At the rev-vdW-DF2 level, selenium (C222_1) (+1% [100] uniaxial strain) shows a calculated smallest direct gap of 1.262 eV. Experiment gives unstrained Se (P3221) a smallest direct gap of 1.95 eV (at an unstated temperature).